- MnMgO2 (space group R-3m): r2SCAN+U average volume per atom 10.2 Å³ per atom
- MnSr3O4 (space group Fmmm): r2SCAN+U average volume per atom 16.9 Å³ per atom
- V2MnO7 (space group C2): r2SCAN+U average volume per atom 12.4 Å³ per atom
- Nb2MnO6 (space group R3): r2SCAN+U average volume per atom 12.7 Å³ per atom [observed: Nb2MnO6 (Pbcn): volume = 11.73 Å³/atom (diffraction)]
- MgNaF3 (space group R3c): r2SCAN+U average volume per atom 11.4 Å³ per atom [observed: MgNaF3 (Pnma): volume = 11.29 Å³/atom (300 K, diffraction)]
- Cr2Te2I (space group Pnma): r2SCAN+rVV10 average volume per atom 26.6 Å³ per atom
- CoScH6 (space group R-3m): r2SCAN meta-GGA average volume per atom 6.4 Å³ per atom
- AlMg2CaN3 (space group P6_3/mmc): r2SCAN meta-GGA average volume per atom 12.2 Å³ per atom
- Pt2SrSb2 (space group P4/nmm): r2SCAN+rVV10 average volume per atom 23.1 Å³ per atom
- ZnIn2Se4 (space group P-42m): r2SCAN+rVV10 average volume per atom 26.8 Å³ per atom [observed: ZnIn2Se4 (I-4): volume = 26.60 Å³/atom (diffraction)]
- Mn3Na2S4 (space group Cm): r2SCAN+rVV10 average volume per atom 21.2 Å³ per atom
- MgSn2F6 (space group Pa-3): r2SCAN meta-GGA average volume per atom 18.0 Å³ per atom
- SrAsBr (space group Pnma): DFT (PBE) average volume per atom 28.3 Å³ per atom
- Be2Re (space group Fd-3m): DFT (PBE) average volume per atom 9.8 Å³ per atom
- La4C (space group Pm-3m): r2SCAN meta-GGA average volume per atom 31.1 Å³ per atom
- CrGaRbF4 (space group Cm): r2SCAN+U average volume per atom 18.7 Å³ per atom